Calculated properties

optB86b-vdW predicts that TiNbC2 in Pmm2 has an average volume per atom of 11.3 Å³/atom.

SevenNet-l3i5 (machine-learned potential) predicts that SrPdGa in P-6m2, No. 187 has an average volume per atom of 25.4 Å³/atom.

WC predicts that rock-salt lutetium monoselenide in Fm-3m, No. 225 has an average volume per atom of 21.5 Å³/atom. Measurements on it find a volume of 21.67 Å³/atom (diffraction).

HSE06 hybrid DFT gives CuPtSb in F-43m, No. 216 (remark: without LO-TO splitting) a maximum zone-center phonon frequency (no LO-TO splitting) of 174 1/cm.

HSE06 hybrid DFT predicts that Ta<sub>3</sub>Pd in Pm-3n, No. 223 has an electronic density of states near the Fermi level (within about 0.2 eV) of 0.624 states/eV per atom.

DFT (PBEsol) predicts that AgGaBr<sub>2</sub>I<sub>2</sub> in P1, No. 1 has a low-frequency dielectric constant of 6.0.

r2SCAN meta-GGA predicts that MgB<sub>2</sub>GeO<sub>6</sub> in R-3, No. 148 ((11-20) in-plane biaxial strain of +4.5%, no out-of-plane cell relaxation) has a mean NN distance of 1.516 Å, a shortest bond length from B to its first coordination sphere of 1.382 Å and a maximum first-shell B–neighbour separation r<sub>max</sub> of 1.393 Å.

DFT-LDA predicts that CsPbSb in R3m, No. 160 (remark: doubtful: it includes the strain energy of another functional's geometry) has a formation energy of -0.31 eV atom⁻¹.

DFT-LDA predicts that Sb2Se2Te in R3m (-3% uniaxial strain along [0001]) has an average volume per atom of 27.1 Å³/atom. As measured, unstrained Sb2Se2Te (R3m) has a volume of 28.79 Å³/atom (diffraction).

DFT-LDA gives full-Heusler FeCo<sub>2</sub>Ge a net magnetization of 1.20 μ_B/atom. When it is measured, the saturation moment per atom is 1.43 μB (L2_1).

PBEsol+D3(BJ) gives K3H2F in P-3m1 an average electron effective mass of 0.55 m_0.

PET-MAD-S 1.6 (machine-learned potential) gives ordered Sn<sub>0.4</sub>Ge<sub>0.2</sub>Si<sub>0.4</sub> in R-3m, No. 166 (-1.6% (0001) biaxial strain) a lowest optical-branch frequency at the BZ center (negative for an imaginary mode) of 29.31 1/cm.

mBEEF predicts that HfNbIn in I4mm, No. 107 has a formation energy of -0.08 eV atom⁻¹.

PET-MAD-S 1.6 (machine-learned potential) gives Ag2MgSnCl6 in R3 a lowest optical-branch frequency at the BZ center (negative for an imaginary mode) of 34.51 1/cm.

r2SCAN+rVV10 predicts that Zn6SeSTe4 in No. 23 has a harmonic average of the effective mass of holes over crystal directions of 0.336 m_0.

DFT-LDA gives Cu2As in Fm-3m (on the lattice of Rh2As) a calculated energy band gap of 0.00 eV.

SG4 gives YRu<sub>2</sub>GeAs in I4mm, No. 107 a calculated energy band gap of 0.00 eV.

DFT-LDA gives ordered PbGe<sub>0.25</sub>Sn<sub>0.75</sub> in Cm, No. 8 a lowest optical-branch frequency at the BZ center (negative for an imaginary mode) of 21.34 1/cm.

DFT (PBEsol) predicts that indium tantalate (InTaO<sub>4</sub>) in C2/m, No. 12 (uniaxial [010] strain of +0.75%) (remark: without LO-TO splitting) has a maximum zone-center phonon frequency (no LO-TO splitting) of 896 1/cm. When unstrained InTaO4 (P2/c) is measured, the highest zone-centre phonon is 829 cm⁻¹ (powder, Raman scattering).

r2SCAN meta-GGA predicts that VMo<sub>5</sub>Ge<sub>2</sub> in P-4m2, No. 115 has a calculated energy band gap of 0.00 eV.

DFT (PBEsol) predicts that Mg<sub>3</sub>GeN<sub>3</sub> in R-3, No. 148 has a lowest optical-branch frequency at the BZ center (negative for an imaginary mode) of 123.4 1/cm, a mean high-frequency relative permittivity of 5.394, a mean κ<sub>lat</sub> (T = 300 K) of 3.941 W/(m K), a κ<sub>L</sub> perpendicular to c at 300 K of 4.170 W/(m K), an average lattice thermal conductivity of the isotopically pure crystal at 300 K of 3.960 W/(m K) and a zero-frequency electronic refractive index (directional average) of 2.322.

optB88-vdW gives YScTa in I4mm, No. 107 an average volume per atom of 23.6 Å³/atom.

LDA+SOC predicts that Cu3Au-type Ni<sub>3</sub>Mn has an electronic density of states near the Fermi level (within about 0.2 eV) of 1.357 states/eV per atom, a largest local magnetic moment (spin contribution) of 2.929 μ_B and a magnitude of the largest atomic orbital magnetic moment of 0.025 μ_B. In experiments on it, the ordered moment is 3.15 μB (for Mn, atomically ordered alloy, approximate value).

DFT (PBEsol) gives VSb<sub>4</sub> in C2/c, No. 15 an average volume per atom of 25.7 Å³/atom.